Calculated properties

Q: What does BLYP give for ScHfCu(110) (I4mm) (6.7 Å film)?
A: The density of states N(E) averaged over approximately E_F ± 0.2 eV is 1.173 states/eV per atom.

Task: estimate the r2SCAN result for the (110) surface of Nb5In (P4/mmm) (9.6 Å film).
Answer: mean NN distance 2.755 Å, z_max − z_min of the slab's atomic positions 8.141 Å and smallest interatomic separation 2.642 Å

Task: estimate the PBEsol result for CoCuPt2NiAl5 (Amm2).
Answer: heat of formation -0.66 eV per atom

Task: estimate the r²SCAN+rVV10+SOC result for Ta incorporated on the Hf sublattice (TaHf) in Hf2GaN (R-3m) (1 in 14) (remark: doubtful: it includes the strain energy of another functional's geometry).
Answer: energy of substitution 1.14 eV

Q: What does HSE06 give for MgTiCuIn(110) (P4mm) (10.7 Å film)?
A: The workfunction is 4.01 eV.

Task: estimate the HISS result for Sr2Sc2O5(010) (C2/m) (8.2 Å film).
Answer: calculated E_g 4.73 eV

Q: What does PET-MAD-S 1.6+D3(BJ) (machine-learned potential) give for AgInTe2 (I-42d)?
A: The heat of formation is -0.34 eV per atom.
When it is measured, the formation enthalpy is -115.1 kJ/mol (powder, 298 K, solid-state EMF at 420-489 K).

Task: estimate the HSE06+D3(BJ) result for a sheet of Mo2VSe5Te (Cm) (2 layers) (remark: doubtful).
Answer: IP 5.84 eV